First-principles data

| Crystal | Symmetry | Case | Method | Remark | Calculated largest energy gap near the Fermi level [eV] | Calculated energy gap between occupied and unoccupied states [eV] | experiment |
|---|---|---|---|---|---|---|---|
| S2 W1 | P6_3/mmc, No. 194 | - | PBE0 | - | 2.233 | 2.233 | band gap 1.3 eV (2H, bulk) |
| Be1 Cd2 Te3 | P3m1, No. 156 | bismuth on the tellurium site (next to 3 Be and 1 Cd), 1 in every 12 substituted | PBEsol | - | 0.963 | 0.000 | - |
| ordered Sn2Si0.5Ge0.5N4 | Pm, No. 6 | aluminum on the tin site (site 3 of 4), 25% Al substitution | r²SCAN | doubtful: the cell isn't fully relaxed | 1.664 | 0.000 | - |
| wurtzite GaAs | - | neutral lithium interstitial defect, calculated in a cell of 36 atoms | LDA | - | 0.465 | 0.000 | undoped GaAs (F-43m): band gap 1.42 eV (300 K) |
| As2 Cr1 K1 S7 | C2, No. 5 | - | PBEsol | - | 0.462 | 0.462 | - |
| Al1 Cs1 O2 | I4_1/amd, No. 141 | at a (001) biaxial strain of -1% | PBEsol | - | 4.431 | 4.431 | - |
| HfTiSi2O8 | Cmmm | neutral F interstitial, 24-atom cell | LDA | - | 1.359 | 0.081 | - |
| ordered GaSe0.5S0.5 | P-6m2, No. 187 | - | HSE03 | - | 1.778 | 1.778 | - |
| Pb4 S5 Sn1 | Immm, No. 71 | - | r²SCAN | - | 0.355 | 0.355 | Pb0.8Sn0.2S (alloy, Pnma): band gap 1.22 eV (295 K, diffuse reflectance) |
| ordered AlP0.75Sb0.25 | P1, No. 1 | germanium on the aluminum site (site 1 of 4), 1 in every 16 substituted | r²SCAN | - | 0.846 | 0.000 | - |
| GeSiO4 | I-4 | neutral Ge-on-Si antisite, 30-atom cell | HSE06@PBE | - | 6.205 | 6.205 | - |
| ordered Ge0.25Si0.75 | R3m, No. 160 | neutral fluorine interstitial defect, calculated in a cell of 28 atoms | PBEsol | - | 0.380 | 0.000 | - |